1. rock-salt ZrC (Fm-3m), +4.5% uniaxial strain along [001], other dimensions held: PET-MAD-S 1.6 (machine-learned potential) lowest ω_opt(Γ) (< 0 if imaginary) 273.8 cm-1
2. rhombohedral Hf3Si3N8 (R3, #146): HSE06@PBE calculated minimum vertical band gap 4.053 eV
3. rhombohedral In3ScO6 (R3, #146), -1.5% biaxial strain in the (0001) plane: PBEsol strain perpendicular to the (0001) plane 1.638 %
4. monoclinic NiSbS4 (P2/m, #10): PBEsol average distance from the S site to the atoms in its nearest-neighbour shell 2.309 angstrom
5. rock-salt AgBr, -0.5% biaxial strain in the (111) plane: PBEsol (remark: without LO-TO splitting) maximum zone-center phonon frequency (no LO-TO splitting) 90 cm-1 [measured: unstrained AgBr (Fm-3m): highest zone-centre phonon 85 cm⁻¹ (25 K, far-infrared reflection)]
6. InS, atomically thin sheet, +3% biaxial strain in its plane: PET-OMat-S (machine-learned potential) strain energy 13.14 meV per atom, mean normal membrane stress (tension positive) 1.971 N/m
7. HfZrTiN3 (I4mm): MACE-MPA-0 (machine-learned potential) heat of formation -1.7 eV per atom
8. Li8PbO6 (R-3), -3% biaxial strain in the (11-20) plane: PBEsol (remark: doubtful) directionally averaged hole effective mass (harmonic mean) 1.358 m_0
9. tetragonal V2SrC2 (P4mm, #99), no spin: PBE volume per atom 17 Å^3/atom
10. rhombohedral GaSc3H12 (R-3m, #166): PBEsol Voigt–Reuss–Hill shear modulus 7.80 GPa, E_Hill 21.18 GPa, single-crystal elastic constant C11 46.65 GPa, single-crystal elastic constant C12 18.01 GPa, single-crystal elastic constant C13 7.08 GPa
11. GaP, on the lattice of AlP: GW (G0W0@PBE) calculated E_g 2.1 eV [measured: GaP (F-43m): band gap 2.25 eV (p-type)]
12. tetragonal ordered Hf0.5Zr0.5O2 (P-4m2, #115), +2% uniaxial strain along [100]: PET-OMAD-S (machine-learned potential) strain energy 3.242 meV per atom, σ (uniaxial, tension positive) 4.764 GPa
13. hexagonal Y2MgS4 (P-6m2, #187): PET-OMat-S (machine-learned potential) lowest ω_opt(Γ) (< 0 if imaginary) 40.99 cm-1
14. LaYAl2O6 (I-42m): HSE06 calculated minimum vertical band gap 5.199 eV
15. ZrO2 (Pnma): LDA calculated minimum vertical band gap 4.244 eV [measured: ZrO2 (monoclinic, P21/c): smallest direct gap 5.3 eV (electron energy loss spectroscopy)]
16. tetragonal Sn4RuMn (I422, #97): SevenNet-0 (machine-learned potential) volume per atom 20 Å^3/atom
17. ZrTi7N4 (Cm), -1% biaxial strain in the (001) plane: LDA N(E) within ~0.4 eV of E_F 0.523 states/eV per atom
18. BiSbSTe2 (R3m), -1% biaxial strain in the (0001) plane: r2SCAN+D4 (remark: doubtful) electron effective mass m* 0.20 m_0
19. Mn6ZnGeC2 (P4/mmm), +1.5% uniaxial strain along [001]: LDA unit-cell parameter a 3.712 angstrom, c-axis lattice parameter 7.576 angstrom, D_calc 7.820 g cm⁻³, avg. NN distance r_NN 2.016 angstrom, shortest Zn–neighbor distance in the first coordination shell 2.625 angstrom, maximum distance from Zn to its first-shell neighbors 2.709 angstrom
20. CuAu-ordered InCuSe2, -1% biaxial strain in the (001) plane: r2SCAN volume per atom 24 Å^3/atom [measured: unstrained InCuSe2 (I-42d): volume 24.30 Å³/atom (293 K, diffraction)]
21. tetragonal NbTaCN (P4/mmm, #123), +2.4% biaxial strain in the (001) plane, other dimensions held: PBE N(E) within ~0.2 eV of E_F 0.430 states/eV per atom, average v_F 8.280 10⁵ m/s, strain energy 29.55 meV per atom, direction-averaged in-plane stress σ_ip (positive for tension) 17.25 GPa
22. cubic NbW (Pm-3m, #221): rev-vdW-DF2 (remark: without LO-TO splitting) maximum zone-center phonon frequency (no LO-TO splitting) 233 cm-1
23. CaSnPb2 (P4/mmm): LAK (remark: doubtful: it includes the strain energy of another functional's geometry) heat of formation -0.2 eV per atom
24. trigonal NbW2TiS8 (P3m1, #156), +1% biaxial strain in the (0001) plane: GFN1-xTB (tight binding) N(E) within ~0.4 eV of E_F 0.488 states/eV per atom, strain energy 2.207 meV per atom, direction-averaged in-plane stress σ_ip (positive for tension) 1.889 GPa